DFT-r2SCAN gives NbGe₆ (P6/mmm, No. 191) a cell volume per atom of 19.2 Å3/atom.
DFT-r2SCAN predicts that TaSc₂N₃ (P6₃/mmc, No. 194) has a cell volume per atom of 10.9 Å3/atom.
DFT-r2SCAN gives Zr₂SrO₅ (Cmme, No. 67) a cell volume per atom of 13.9 Å3/atom.
DFT-r2SCAN predicts that lead(II) fluoride (I4/mmm, No. 139) has a cell volume per atom of 14.6 Å3/atom. In experiments on PbF2 (Fm-3m), the volume is 17.38 Å³/atom (diffraction).
DFT-r2SCAN predicts that Sc₂CoSrS₆ (C2/m, No. 12) has a cell volume per atom of 23.3 Å3/atom.
HSEsol predicts that AuHg₃Si₂OF₁₃ (P1, No. 1) has a cell volume per atom of 13.6 Å3/atom.
r2SCAN+U predicts that CrP₂O₇ (P1̄, No. 2) has a cell volume per atom of 12.2 Å3/atom.
r2SCAN+rVV10 predicts that FeMnSe₂I (I4̄2d, No. 122) has a cell volume per atom of 27.2 Å3/atom.
r2SCAN+U+rVV10 gives NiSbO₅P (P2₁2₁2₁, No. 19) a cell volume per atom of 12.0 Å3/atom.
r2SCAN+rVV10 gives α-germanium selenide a cell volume per atom of 23.4 Å3/atom. As measured, GeSe (Pnma) has a volume of 22.57 Å³/atom (diffraction).
DFT-r2SCAN predicts that LiScMg2Cr4Si4 (P4/nmm) has a cell volume per atom of 16.6 Å3/atom.
DFT-r2SCAN predicts that V12Cu3Ga4AlN4 (R3) has a cell volume per atom of 11.5 Å3/atom.
DFT-r2SCAN predicts that HfMnSn2 (C2/m) has a cell volume per atom of 22.3 Å3/atom.
DFT-r2SCAN gives SnYNa (P4/nmm, No. 129) a cell volume per atom of 28.1 Å3/atom.
r2SCAN+rVV10 gives carbon dioxide (R3̄m, No. 166) a cell volume per atom of 13.6 Å3/atom. When CO2 (Pa-3) is measured, the volume is 14.82 Å³/atom (150 K, diffraction).
DFT-r2SCAN predicts that Sn₃Mn₅Zr₂ (I4/mmm, No. 139) has a cell volume per atom of 19.1 Å3/atom.
DFT-r2SCAN gives Fe₂Zn₃Ba₄Si₃O₁₆ (P1, No. 1) a cell volume per atom of 15.2 Å3/atom.
DFT-r2SCAN gives HgPbO₃ (R3̄, No. 148) a cell volume per atom of 14.5 Å3/atom.
DFT-r2SCAN predicts that Pb₂HgLi (Pmmm, No. 47) has a cell volume per atom of 25.6 Å3/atom.
r2SCAN+rVV10 gives Ga₄AgP₃Se₂ (Cmc2₁, No. 36) a cell volume per atom of 21.7 Å3/atom.
DFT-r2SCAN gives Ta₅LaN₄ (Pmmm, No. 47) a cell volume per atom of 13.7 Å3/atom.
DFT-r2SCAN gives SnNiCaN₂ (R3m, No. 160) a cell volume per atom of 14.4 Å3/atom.
r2SCAN+rVV10 predicts that BiInHfSe (P3̄m1, No. 164) has a cell volume per atom of 27.7 Å3/atom.
DFT-r2SCAN gives CuMgOF2 (Cc) a cell volume per atom of 10.8 Å3/atom.
DFT-HSE06 gives W₈Cu₁₀O₂₉ (C2/m, No. 12) a cell volume per atom of 13.6 Å3/atom.
DFT-r2SCAN gives Ga₃Ge₂ (R3̄m, No. 166) a cell volume per atom of 21.4 Å3/atom.
DFT-r2SCAN predicts that scandia (Pnma, No. 62) (without spin polarization) has a cell volume per atom of 11.3 Å3/atom. In experiments on Sc2O3 (Ia-3), the volume is 11.89 Å³/atom (296 K, diffraction).
r2SCAN+rVV10 gives Cu₄NiP₂ (I4/m, No. 87) a cell volume per atom of 13.1 Å3/atom.
DFT-r2SCAN predicts that Rh₂ZnO₅ (Pmn2₁, No. 31) has a cell volume per atom of 10.7 Å3/atom.
DFT-r2SCAN gives NiCdCa₅Se₇ (R3m, No. 160) a cell volume per atom of 24.1 Å3/atom.
DFT-r2SCAN gives Ta₅Si₄ (Pnma, No. 62) a cell volume per atom of 15.5 Å3/atom.
DFT-r2SCAN predicts that CuMnTeS (P3m1) has a cell volume per atom of 23.1 Å3/atom.